DFT (PBE) gives orthorhombic KLaHf2O6 (Amm2, no. 38) (at 8 GPa) a calculated minimum vertical band gap of 3.675 eV.
PET-OMat-S (machine-learned potential) gives WTa3O8 (Cmmm) (+2% biaxial strain in the (001) plane) a strain energy of 11.18 meV/atom and an average in-plane stress (tensile positive) of 7.452 GPa.
DFT (PBE) predicts that rhombohedral Zn3In2 (R-3m, no. 166) has a calculated E_g of 0.00 eV.
DFT (PBE) gives Ga2NP (P3m1) (-4.5% biaxial strain in the (0001) plane) a calculated E_g of 0.00 eV.
hybrid DFT (HSE06) gives a two-dimensional crystal of molybdenum(IV) selenide (MoSe2) (+2% uniaxial strain in its plane, at right angles to a shortest lattice vector, other dimensions held) a calculated minimum vertical band gap of 1.935 eV.
MACE-MPA-0 (machine-learned potential) predicts that CsCl-type TiCo has a speed of sound (longitudinal, polycrystalline) of 5.713 km s⁻¹, a transverse elastic wave velocity in the polycrystal of 2.495 km s⁻¹ and a θ_D^el of 354.3 K. Measurements on TiCo (Pm-3m) find a Debye temperature of 400 K (from elastic constants, quoted from Siethoff).
DFT-LDA gives monoclinic InGa2AlO6 (Cm, no. 8) (-2% uniaxial strain along [001]) (remark: doubtful) a hole effective mass m_h* harmonically averaged over directions of 0.847 m₀.
DFT (PBEsol) predicts that hexagonal AgCu2Sn (P-6m2, no. 187) has a heat of formation of 0.23 eV/atom.
SevenNet-0 (machine-learned potential) predicts that Mg5Se2Te3 (Cm) has a cell volume per atom of 31.2 A^3/atom.
rev-vdW-DF2 gives InBN2 (P-6m2) a frequency of the lowest Γ-point optical mode (negative values denote imaginary frequencies) of -515.3 cm^-1.
DFT (PBEsol) gives o-lithium manganese dioxide (+1% biaxial strain in the (010) plane) a highest spin moment of any atom of 3.387 μ_B, a strain energy of 1.379 meV/atom and an average in-plane stress (tensile positive) of 2.722 GPa. In experiments on LiMnO2 (Pmmn), the ordered moment is 3.69 μB (for Mn, at 11 K, by neutron diffraction, on a powder).
DFT-LDA predicts that trigonal SnSiC2 (P3m1, no. 156) has an elastic stiffness constant C13 of 56.19 GPa, an elastic stiffness constant C33 of 448.2 GPa and an elastic stiffness constant C44 of 111.6 GPa.
DFT (PBE) predicts that rhombohedral tin(IV) oxide (SnO2) (R32, no. 155) has a mass density of 3.091 g/cm³, a nearest-neighbor distance averaged over all atoms of 1.962 Å, a unit-cell edge length a of 9.508 Å, a c of 9.307 Å and an average nearest-neighbor distance at the 4-coordinate Sn site of 1.964 Å. Measurements on SnO2 (P42/mnm) find a density of 6.95 g/cm³ (298 K).
PET-OMAD-S (machine-learned potential) predicts that Al2TaVO8 (P2) has an isotropic shear modulus μ (Hill approximation) of 84.92 GPa, a Young's modulus (Voigt–Reuss–Hill average) of 225.1 GPa, a ν_VRH of 0.326, a speed of sound (longitudinal, polycrystalline) of 7.426 km s⁻¹, a transverse elastic wave velocity in the polycrystal of 3.777 km s⁻¹ and a θ_D^el of 592.5 K.
DFT (PBE) predicts that trigonal Tl2SnF6 (P-3m1, no. 164) (on the lattice of Cs2SnF6) has an average nearest-neighbor distance at the 12-coordinate Tl site of 3.262 Å.
PBE+D3 predicts that monoclinic Ga5AlAs6 (Cm, no. 8) has a hole effective mass m_h* harmonically averaged over directions of 0.087 m₀.